First-principles data

When the cobalt tungsten fluoride CoWF6 (#148) is calculated with r2SCAN, the largest atomic spin magnetic moment is 2.693 μB.

We ran PBEsol on B4 Ca2 Ga1 O14 Sc3 (#146) and found that its formation energy is -2.9 eV/atom.

When W2TiS2Se4 (P3m1) (-2.4% uniaxial strain along [11-20]) is calculated with r²SCAN+rVV10, the mean density of states in a window of roughly ±0.2 eV centred on EF is 0.244 states/eV per atom.

When C20H8S2 (P21/c) (at 1.5 GPa) is calculated with SCAN+rVV10 (remark: doubtful: the result may have an error that comes from the set-up or the analysis), the conduction-band effective mass is 7.21 mₑ.

We ran r2SCAN on the V-Co compound VCo (#221) (-1.5% uniaxial strain along [111]) and found that its uniaxial tensile stress (negative in compression) is -4.667 GPa.

We ran r2SCAN on the tantalum titanium niobium germanide TaTiNb4Ge4 (#83) (+2.25% biaxial strain in the (110) plane, other dimensions held) and found that its average nearest-neighbor distance is 2.632 Å, its shortest center-to-vertex distance in the Ti coordination polyhedron is 2.630 Å and its largest Ti–ligand distance in the first coordination shell is 2.671 Å.

When MgHg6Se5Te2 (R3m) is calculated with PET-OMat-S (machine-learned potential), the Voigt–Reuss–Hill shear modulus is 13.82 GPa, the Hill-averaged Young's modulus is 37.00 GPa, the C11 is 60.69 GPa, the C12 is 27.96 GPa, the C13 is 25.03 GPa and the C33 is 66.34 GPa.

When the Ni-Co-Al compound Ni2CoAl4 (#123) is calculated with r2SCAN, the volume is 13 A^3/atom.

When C1 N3 Ti2 V2 (#65) (+3.6% uniaxial strain along [001], other dimensions held) is calculated with r2SCAN, the mean density of states in a window of roughly ±0.2 eV centred on EF is 0.482 states/eV per atom and the uniaxial tensile stress (negative in compression) is 17.86 GPa.

When Br4 Cs2 F2 S1 (#139) is calculated with PBEsol, the conduction-band effective mass is 0.59 mₑ.

When C6H10N2O4 (Ibam) at ambient pressure is measured, the volume is 8.17 Å³/atom (293 K, diffraction). When C6H10N2O4 (Ibam) (at 8 GPa) is calculated with HSE06+D3, the volume is 7 A^3/atom.

Experimentally, RbCl (Fm-3m) has a refractive index of 1.465 (at 10000 nm). We ran HSE06+BSE on the rubidium chloride RbCl (#160) and found that its binding energy of the lowest zero-momentum exciton is 1.050 eV, its optical gap (lowest bright exciton) is 4.957 eV and its RI at 589 nm (incl. excitons) is 1.680.

When the magnesium cadmium zinc telluride MgCdZnTe3 (#186) is calculated with HSE12, the conduction-band effective mass is 0.14 mₑ.

We ran HSE06 on Al2 O5 Si1 (#63) and found that its conduction-band effective mass is 0.41 mₑ.

When the Ru-Cu-Ga compound Ru3CuGa4 (#166) (at 4 GPa) is calculated with AM05, the computed VBM–CBM gap is 0.0 eV.

We ran MS0 on the strontium ruthenium platinum oxide Sr8RuPtO12 (#148) and found that its computed VBM–CBM gap is 0.9 eV.